Calculated properties

When Rb3SbSe4 (space group Pnma) is calculated with r2SCAN+rVV10, the lattice thermal conductivity κa at 300 K from r2SCAN BTE calculations is 0.35 W m⁻¹ K⁻¹, the r2SCAN lattice thermal conductivity κL in the b direction at 300 K from the phonon Boltzmann equation is 0.38 W m⁻¹ K⁻¹, the lattice thermal conductivity κL in the c direction at 300 K from the phonon BTE with the r2SCAN functional is 0.29 W m⁻¹ K⁻¹, the mean free path above which phonons carry half of the heat at 300 K (Boltzmann transport, r²SCAN) is 10.3 nm, the isotopically pure average lattice thermal conductivity at 300 K (r2SCAN, BTE) is 0.34 W m⁻¹ K⁻¹ and the r2SCAN BTE 4ph share of heat-carrying phonon scattering at T = 300 K is 13.2 %.
We ran r2SCAN+U on M'-LuTaO4 (space group P2/c) and found that its net magnetic moment μ is 0.00 μB/atom.
We ran PBEsol on SrCu9Zn2 (space group I41/amd) and found that its crystallographic density Dx is 7.93 g/cm^3, its energy above the convex hull of competing phases is 23 meV atom⁻¹ and its total DOS at the Fermi energy is 0.34 per eV per atom.
When KCrV2O7 (space group P2/c) is calculated with r2SCAN+U, the crystallographic density Dx is 3.84 g/cm^3 and the energy above the convex hull of competing phases is 2 meV atom⁻¹.
We ran r²SCAN on Zn5Te4S (space group Imm2) and found that its highest principal lattice thermal conductivity (LTC) at 300 K from an r2SCAN phonon BTE calculation is 9.49 W m⁻¹ K⁻¹.
We ran r²SCAN on MnCo2Al4 (space group I4/mmm) and found that its ΔEf is -0.41 eV atom⁻¹.
When calcite-type InBO3 (space group R-3c) (temperature: 300) is calculated with Boltzmann equation in the hybrid HSE06, the orientationally averaged κph at T = 300 K from the BTE with HSE06 force constants is 15.99 W m⁻¹ K⁻¹, the lattice contribution to the thermal conductivity at 300 K, minimized over direction (Boltzmann equation, HSE06 hybrid functional) is 15.95 W m⁻¹ K⁻¹, the κL,max/κL,min at 300 K (HSE06, BTE) is 1.01, the average phonon linewidth as a percentage of frequency at 300 K from a BTE calculation at the HSE06 level is 1.11 % and the proportion of lattice thermal conductivity due to interband phonon tunnelling at 300 K (Boltzmann transport, HSE06) is 1.75 %.
When TiNbB2 (space group Amm2) is calculated with r²SCAN, the α²F-weighted log-average phonon energy from r2SCAN is 39.6 meV and the λ⟨ω²⟩ (r2SCAN) is 768 meV².
When FeOCl (iron(III) oxychloride) (space group Pmmn) is calculated with r2SCAN+U+rVV10, the average volume per atom is 16.4 Å³ per atom. In the lab, it shows a volume of 16.47 Å³/atom (diffraction).
When CuMnO2 (space group C2/m) is calculated with r2SCAN+U, the Λ50 (r2SCAN+U phonon BTE, 300 K) is 71.0 nm, the r2SCAN+U BTE 4ph share of heat-carrying phonon scattering at T = 300 K is 14.0 % and the ratio of polycrystalline (50 nm grains) to single-crystal lattice thermal conductivity at 300 K in r2SCAN+U is 43.6 %.
We ran r2SCAN+rVV10 on LaC (space group I4/mmm) and found that its shear modulus of elasticity is 35 GPa and its elastic modulus is 92 GPa.
When Ni2Si3 (space group P63/mmc) is calculated with r2SCAN, from the Fermi surface, the directionally averaged Drude plasma energy is 6.37 eV.
When BaCu6P2 (space group P4/mmm) (start: r²SCAN) is calculated with G0W0 from r2SCAN, the G0W0 electron lifetime at 2 eV is 8.3 fs, the G0W0 electron inelastic mean free path at 2 eV is 4.6 nm, the τh at 2 eV (G₀W₀) is 12.7 fs, the inelastic mean free path (IMFP) of 2 eV holes from G₀W₀ is 1.3 nm and the G0W0 electron inelastic mean free path at 5 eV is 1.6 nm.
When Mg2InN (space group P63/mmc) is calculated with Boltzmann equation in the hybrid HSE06, the proportion of lattice thermal conductivity due to interband phonon tunnelling at 300 K (Boltzmann transport, HSE06) is 1.02 % and the average phonon linewidth as a percentage of frequency at 300 K from a BTE calculation at the HSE06 level is 3.64 %.
We ran r2SCAN+rVV10 on In3Te (space group Imma) and found that its bulk modulus B0 is 37 GPa.
When the La4SiO2(11-23) surface (space group R-3m) is calculated with r2SCAN+rVV10, the WF is 2.47 eV.
When Mg2GeSiP4 (space group I-4) is calculated with r²SCAN, the crystallographic density Dx is 2.65 g/cm^3, the energy above the convex hull of competing phases is 2 meV atom⁻¹ and the cohesive energy Ec is 3.66 eV atom⁻¹.
When the Fe4CoSiB2(001) surface (space group I4/mcm) is calculated with r²SCAN, the specific surface energy is 2.20 J m⁻².
When orthorhombic lithium indium disulfide is calculated with r²SCAN, the crystallographic density Dx is 3.37 g/cm^3, the energy above the convex hull of competing phases is -63 meV atom⁻¹ and the cohesive energy Ec is 3.61 eV atom⁻¹. Measurements on it find a density of 3.44 g/cm³ (single crystal, annealed, rose-coloured).
We ran strained cells' levels (r2SCAN, without spin-orbit coupling) on Hg2Cd2ZnTe5 (space group I-4m2) and found that its DP constant for holes is 2.6 eV.
When FeGa2Al6 (space group P-62m) is calculated with r2SCAN+rVV10, from the optical spectrum, the intraband plasma frequency is 5.02 eV.
We ran r²SCAN on BaZnGeSe4 (space group Ama2) (remark: without LO-TO splitting) and found that its highest optical phonon frequency at Γ is 296 cm^-1.
We ran r²SCAN on the GdCdSn(30-32) surface (space group P-62m) and found that its specific surface energy is 0.79 J m⁻².
When the PrRhIn4(100) surface (space group Cmcm) is calculated with r2SCAN+rVV10, the WF is 4.16 eV.